{"compound": "bismuth iodate sulfate (Bi(IO3)(SO4))", "space_group": "P2_1/c, No. 14", "method": "r2SCAN+rVV10", "V/N [Å³/atom]": 13}
{"compound": "barium aluminum niobate (Ba2AlNbO6)", "space_group": "Fm-3m, No. 225", "system": "(110) facet", "method": "r2SCAN meta-GGA", "remark": "may be polar", "surface energy per unit area [J m-2]": 3.3}
{"compound": "YAl3O6", "space_group": "C2/c, No. 15", "method": "r2SCAN meta-GGA", "formation energy [eV per atom]": -3.4}
{"compound": "InSbTe", "space_group": "Pnma", "system": "temperature: 600, doping: 19", "method": "r2SCAN meta-GGA", "Fermi surface complexity factor at an electron concentration of 10¹⁹ cm⁻³ and 600 K": 4.7, "n-type PF_best/PF_worst at 600 K and the optimal doping for the best axis": 6.0, "p-type complexity factor Nv*K* at 600 K and p = 10¹⁹ cm⁻³": 4.0, "p-type PF_best/PF_worst at 600 K and the optimal doping for the best axis": 10.4}
{"compound": "gallium antimonide (GaSb)", "method": "r2SCAN meta-GGA", "optical dielectric constant calculated with r2SCAN": 15.16, "observed": "electronic permittivity 14.44"}
{"compound": "Mg2Zr2(TeO6)(BO3)2", "space_group": "C2, No. 5", "method": "r2SCAN meta-GGA", "V/N [Å³/atom]": 11}
{"compound": "Rb8In27Sb19", "space_group": "R3m", "method": "r2SCAN+rVV10", "largest eigenvalue of κ_lat (r2SCAN, phonon BTE, T = 300 K) [W/(m K)]": 0.68}
{"compound": "magnesium silicon arsenide (MgSiAs2)", "space_group": "P-42c, No. 112", "system": "wavelength: 850, thickness: 600, diameter: 5, bias: 1.2, gap: HSE06, bands: hse06", "method": "a photodiode's simulation (drift-diffusion, with HSE06's gap and carriers and r2SCAN's spectrum)", "photodetector bandwidth [GHz]": 59.95, "QE at 850 nm [%]": 43, "bandwidth-efficiency product (BEP) [GHz]": 25.92, "saturation photocurrent per unit area [A/cm²]": 19055.7}
{"compound": "Bi2CdTe4", "space_group": "R-3m", "method": "derived from perturbation theory for the dielectric response (r2SCAN)", "refractive index for light polarised along the slowest principal axis": 4.66, "average Bi BEC [e]": 5.11}
{"compound": "GdTaO3", "space_group": "P2_1, No. 4", "method": "r2SCAN meta-GGA", "V/N [Å³/atom]": 13}
{"compound": "Sc4GaGe3O4", "space_group": "P3m1", "system": "(01-11) surface", "method": "r2SCAN meta-GGA", "surface energy per unit area [J m-2]": 0.8}
{"compound": "MoSiN4", "space_group": "R3m, No. 160", "method": "HSE06 with spin-orbit coupling where it matters, at 300 K", "HSE06 density-of-states hole mass mdh [mₑ]": 1.85}
{"compound": "Pt3O4", "space_group": "Pm-3n", "method": "r2SCAN meta-GGA", "crystal density [g cm⁻³]": 12.18, "energy relative to competing phases [meV/atom]": -35, "DOS at EF [per eV per atom]": 0.64, "observed": "Pt3O4 (cubic): density 12.3 g/cm³"}
{"compound": "IrPTe", "space_group": "Pbca, No. 61", "system": "temperature: 300", "method": "r2SCAN meta-GGA", "c-axis lattice thermal conductivity at 300 K from the Boltzmann transport equation with r2SCAN [W/(m K)]": 16.76, "r2SCAN gain in phonon thermal conductivity at 300 K with all elements monoisotopic [%]": 7.9}
{"compound": "barium aluminum tantalate (Ba2AlTaO6)", "space_group": "Fm-3m, No. 225", "system": "temperature: 300", "method": "Boltzmann equation in r2SCAN", "isotropic average of the lattice thermal conductivity tensor at 300 K (Boltzmann transport, r2SCAN meta-GGA) [W/(m K)]": 8.93, "r2SCAN phonon thermal conductivity κph in the direction of poorest heat conduction at 300 K [W/(m K)]": 8.90, "ratio of largest to smallest principal lattice thermal conductivity at 300 K from the phonon Boltzmann equation at the r²SCAN level": 1.00, "average frequency-normalised phonon linewidth at 300 K (Boltzmann transport, r2SCAN) [%]": 1.72, "relative coherence contribution to the lattice thermal conductivity at 300 K (BTE, r2SCAN) [%]": 4.17}
{"compound": "GaAlN2", "space_group": "R3m, No. 160", "method": "HSE06 hybrid DFT", "computed Eg [eV]": 4.0}
{"compound": "MgPd4Al3", "space_group": "I4/mmm", "system": "(116) surface", "method": "r2SCAN meta-GGA", "work function Φ [eV]": 4.3}
{"compound": "K2TlAsTe3", "space_group": "P2_13, No. 198", "system": "temperature: 300", "method": "Boltzmann equation in PET-MAD, on a structure that the potential relaxed and DFT didn't", "coherence (tunnelling) conductivity normalised to total κL at 300 K (BTE, MLIP force constants) [%]": 45.08, "Γ_4ph/Γ_total of heat-carrying modes (300 K, BTE, ML potential) [%]": 13.1, "Λ50 at 300 K (phonon BTE, MLIP) [nm]": 7.8, "phonon thermal conductivity along a at 300 K from the BTE with MLIP force constants [W/(m K)]": 0.21, "lattice thermal conductivity κb at 300 K from BTE calculations with an ML potential [W/(m K)]": 0.21, "κL,c(300 K) from MLIP + phonon BTE [W/(m K)]": 0.21}
{"compound": "Lu6Hf2V5Re3B32", "space_group": "Pm, No. 6", "method": "HSE06 hybrid DFT", "formation energy [eV per atom]": -0.8}
{"compound": "Cu2CdGeSe3S", "space_group": "Cm, No. 8", "method": "r2SCAN meta-GGA", "crystal density [g cm⁻³]": 5.43, "energy relative to competing phases [meV/atom]": 9, "crystal binding energy relative to isolated atoms [eV per atom]": 3.35}
{"compound": "CsRb2TlRe4Te10", "space_group": "R3, No. 146", "method": "HSE06 hybrid DFT", "computed Eg (direct) [eV]": 1.63}
{"compound": "Sn2AsSe", "space_group": "R-3m, No. 166", "system": "start: r²SCAN", "method": "G0W0@r2SCAN", "hot-electron lifetime at 2 eV (G0W0) [fs]": 14.4, "mean free path for inelastic scattering of 2 eV electrons at the G0W0 level [nm]": 15.1, "G0W0 hole lifetime at 2 eV [fs]": 8.4, "G0W0 hole inelastic mean free path at 2 eV [nm]": 7.0, "mean free path for inelastic scattering of 5 eV electrons at the G0W0 level [nm]": 2.2}
{"compound": "Mo3N4H", "space_group": "P3m1, No. 156", "method": "DFT (PBEsol)", "formation energy [eV per atom]": -0.5}
{"compound": "Sr2CdO3", "space_group": "P-3m1, No. 164", "method": "r2SCAN meta-GGA", "magnetic moment per atom [μB/atom]": 0.0}
{"compound": "(100)-oriented Ta3SeS8 surface", "space_group": "P2_1/m, No. 11", "method": "r2SCAN+rVV10", "work function Φ [eV]": 4.8}
{"compound": "Mg2Rh2B", "space_group": "I4/mmm", "method": "DFT (PBEsol)", "crystal density [g cm⁻³]": 6.37, "DOS at EF [per eV per atom]": 0.17}
{"compound": "Pt7Hf6SnS28", "space_group": "R-3, No. 148", "method": "r2SCAN+rVV10", "shear modulus [GPa]": 23, "Young's modulus of elasticity [GPa]": 58}
{"compound": "SeOClF", "space_group": "Pca2_1, No. 29", "method": "r2SCAN+D4", "V/N [Å³/atom]": 20}
{"compound": "Mg2Sb3(BF4)4F9", "space_group": "P3, No. 143", "method": "r2SCAN, static, by perturbation theory", "maximum static SHG coefficient for parallel polarizations [pm/V]": 0.61, "static powder d_eff [pm/V]": 0.42}
{"compound": "CsLiBe2I3BrCl2", "space_group": "C2, No. 5", "method": "r2SCAN+rVV10", "computed Eg [eV]": 4.7}
{"compound": "delafossite LaCuO2", "space_group": "R-3m", "method": "r2SCAN meta-GGA", "formation energy [eV per atom]": -2.5}
{"compound": "SrZn2Sb2", "space_group": "C2/m, No. 12", "method": "r2SCAN+rVV10", "V/N [Å³/atom]": 26, "observed": "SrZn2Sb2 (P-3m1): volume 27.06 Å³/atom (diffraction)"}